Calculated properties

## Mn2TiO6 (space group P42/mnm)
r2SCAN+U results
atomic volume: 10 Å³ per atom

## C4O4N2SBr2 (space group C2/c, No. 15)
r2SCAN+D4 results
atomic volume: 17 Å³ per atom
lab value: volume = 17.30 Å³/atom (296 K, diffraction)

## BaCrSi2O6 (space group P4/mmm, No. 123)
r2SCAN+U results
site magnetic moment (max.): 2.86 μB
magnetization: 0.00 T
energetic preference for ferromagnetism over the lowest-lying alternative ordering: -381 meV per magnetic atom

## NiCrF6 (space group Pn-3)
r2SCAN+U results
E_AFM − E_FM at the same geometry: -5.6 meV per magnetic atom
change in ferromagnetic stabilization energy per 1% increase in volume: 1.31 meV per magnetic atom
excess volume ΔV/V of the FM configuration over the antiparallel configuration: 0.90 %
ferromagnetic moment size normalised to that in the antiparallel configuration: 1.01
absolute change in the FM–AFM energy difference for a 1% volume increase: 1.31 meV per magnetic atom
magnitude of the volume change needed to make the two magnetic orders degenerate: 3.3 %

## Li3Zr6Cl11 (space group P-3m1, No. 164)
r²SCAN results
magnetic moment: 0.0 μB/atom

## KMoF4 (space group Cmcm, No. 63)
GGA-PBE results
magnetic moment: 0.0 μB/atom

## PbPt2I6 (space group C2/m, No. 12)
r²SCAN results
r2SCAN-calculated ε_inf: 5.83

## BF3 (space group R-3c)
r2SCAN+D4 results
calculated density: 2.26 g/cm³
lab value: BF3 (phase not stated): density = 1.87 g/cm³ (143 K, solid, relative density)

## ordered Hf0.5Zr0.5Al2 (space group P-3m1, No. 164)
r²SCAN results
magnetic moment: 0.0 μB/atom

## Pt5Si2 (space group Immm, No. 71)
r²SCAN results
atomic volume: 16 Å³ per atom

## KAc(SO4)2 (space group P-42m, No. 111)
r²SCAN results
atomic volume: 15 Å³ per atom

## IrO(OH) (space group R3m)
r2SCAN+rVV10 results
calculated bandgap energy: 1.9 eV

## MnPt6Zn (space group Fm-3m, No. 225)
r²SCAN results
site magnetic moment (max.): 4.07 μB
magnetization: 0.00 T
Fermi-level spin polarization magnitude: 0.0 %
energetic preference for ferromagnetism over the lowest-lying alternative ordering: -40.9 meV per magnetic atom

## CaGeN2 (space group I-42d)
HSE06 results
magnetic moment: 0.0 μB/atom

## MgRhCuIn (space group F-43m, No. 216)
r²SCAN results
atomic volume: 16 Å³ per atom

## TaBe2B5 (space group P-4m2, No. 115)
r²SCAN results
E_f: 0.0 eV atom⁻¹